Computed values

Calculations on CoLa3 (Pnma, No. 62) with DFT-PBEsol yield an average volume per atom of 28 Å^3/atom. Calculations on Al4(P2S6)3 (C2) with HSE06+D3 yield an average volume per atom of 19 Å^3/atom. With DFT-r2SCAN, we obtain for AlYGd (Pnma, No. 62) an average volume per atom of 27 Å^3/atom. With DFT-r2SCAN, we obtain for Li4Sn3Se8 (R-3m) an average volume per atom of 24 Å^3/atom. Calculations on Bi2SnGa4Te (I-42m, No. 121) with r²SCAN+rVV10 yield an average volume per atom of 31 Å^3/atom. With DFT-r2SCAN, we obtain for Zn8Se7S (F-43m) an average volume per atom of 22 Å^3/atom. Calculations on V2In2O7 (C2/m, No. 12) with r²SCANh yield an average volume per atom of 13 Å^3/atom. Calculations on Hg2AgBS4 (I-4, No. 82) with r²SCAN+rVV10 yield an average volume per atom of 21 Å^3/atom. With DFT-r2SCAN, we obtain for Ti3Ga4 (P2/m) an average volume per atom of 15 Å^3/atom. With DFT-r2SCAN, we obtain for Fe4HoP2 (P4_2/mnm, No. 136) an average volume per atom of 14 Å^3/atom. Calculations on tetragonal iron monosulfide (nonmagnetic calculation) with DFT-r2SCAN yield an average volume per atom of 17 Å^3/atom. When FeS (P4/nmm) is measured, the volume is 16.98 Å³/atom (diffraction). With DFT-r2SCAN, we obtain for Zn2BaAs2 (P-3m1, No. 164) an average volume per atom of 24 Å^3/atom. Experiment gives Zn2BaAs2 (Pnma) a volume of 23.19 Å³/atom (diffraction). Calculations on BaCu2SnS4 (P3121) with DFT-r2SCAN yield an average volume per atom of 23 Å^3/atom. Calculations on Nb2Fe3Mn3Li4O16 (P1, No. 1) with DFT-r2SCAN yield an average volume per atom of 10 Å^3/atom. With r²SCAN+rVV10, we obtain for ordered Sn0.25Ge0.75 (P-4m2, No. 115) an average volume per atom of 25 Å^3/atom. Calculations on CuAu-ordered In0.5Ga0.5Sb (P-4m2, No. 115) with r²SCAN+rVV10 yield an average volume per atom of 32 Å^3/atom. With DFT-HSE06, we obtain for mullite-type Ga4Bi2O9 an average volume per atom of 13 Å^3/atom. Measurements on it find a volume of 12.65 Å³/atom (293 K, diffraction). Calculations on rhombohedral perovskite CuLaO3 with DFT-PBEsol yield an average volume per atom of 11 Å^3/atom. Experimentally, it has a volume of 11.54 Å³/atom (diffraction). With DFT-r2SCAN, we obtain for Ti3SbH (Pm-3m, No. 221) (nonmagnetic calculation) an average volume per atom of 14 Å^3/atom. With DFT-r2SCAN, we obtain for AuCo8Ge8Te7 (P1, No. 1) an average volume per atom of 18 Å^3/atom. Calculations on Nb3K2Se6 (Amm2, No. 38) with r²SCAN+rVV10 yield an average volume per atom of 24 Å^3/atom. Calculations on Mg2CdZn2Se5 (Imm2) with r²SCAN+rVV10 yield an average volume per atom of 25 Å^3/atom. Calculations on GaZn2Rh3 (Cmmm, No. 65) with DFT-r2SCAN yield an average volume per atom of 13 Å^3/atom. Calculations on Mo5VB4 (P4/m, No. 83) with DFT-r2SCAN yield an average volume per atom of 11 Å^3/atom. With DFT-r2SCAN, we obtain for MnIr2 (C2/m) an average volume per atom of 14 Å^3/atom. Calculations on wurtzite indium monoantimonide with r²SCAN+rVV10 yield an average volume per atom of 35 Å^3/atom. Experiment gives InSb (F-43m) a volume of 33.85 Å³/atom (diffraction). Calculations on ordered Hg0.2Zn0.8Se (I-4, No. 82) with r²SCAN+rVV10 yield an average volume per atom of 24 Å^3/atom. With DFT-r2SCAN, we obtain for BiPd8 (I4/mmm, No. 139) an average volume per atom of 16 Å^3/atom. Calculations on Al2SrSiO3N2 (P2_12_12_1, No. 19) with DFT-HSE06 yield an average volume per atom of 13 Å^3/atom. Calculations on MnTa (Pm-3m, No. 221) with DFT-PBEsol yield an average volume per atom of 14 Å^3/atom. Calculations on Sn2Cd2As3N (C2, No. 5) with DFT-r2SCAN yield an average volume per atom of 24 Å^3/atom. Calculations on ScKSe2 (R-3m, No. 166) with r²SCAN+rVV10 yield an average volume per atom of 26 Å^3/atom.